Simulation summary

Formula  Symmetry  System  Theory  Computed bandgap [eV]  measured
Ga3PAsSb (100) surface  Imm2  8.1 Å film  HSEsol  1.2  -
CsCl-type RbI  Pm-3m  (110) surface, 12.3 Å film  PBE+D4  3.2  bulk RbI (rocksalt, Fm-3m): band gap = 6.1 eV
trigonal SrGe2 (11-20) surface  -  12.5 Å film  DFT (PBE)  0.0  -
chalcopyrite CuGaSe2  I-42d  (110) surface, 8.0 Å film  DFT (PBE)  1.0  bulk CuGaSe2 (chalcopyrite, I-42d): band gap = 1.63 eV (298 K)
AgBiAsI (11-20) surface  P3m1  8.5 Å film  PBE0@PBE  1.7  -
TiGeSi (010) surface  Fdd2  8.6 Å film  rev-vdW-DF2  0.0  -
IrNiGaBi (100) surface  Pmn2_1  5.9 Å film  r2SCAN meta-GGA  0.0  -
NbWS2Te2  Cm  atomically thin sheet, 1 layer  r2SCAN+D3(BJ)  0.0  -
FeCo2Pt (110) surface  Pmmm  6.3 Å film  DFT (PBE)  0.0  -
beta-Ge3N4 (0001) surface  -  4.7 Å film  PBE0@PBE  2.1  -
HfNi2Si2 (100) surface  I4/mmm  5.6 Å film  revPBE  0.0  -
B2NP (11-20) surface  R3m  5.8 Å film  HSE06 hybrid DFT  2.1  -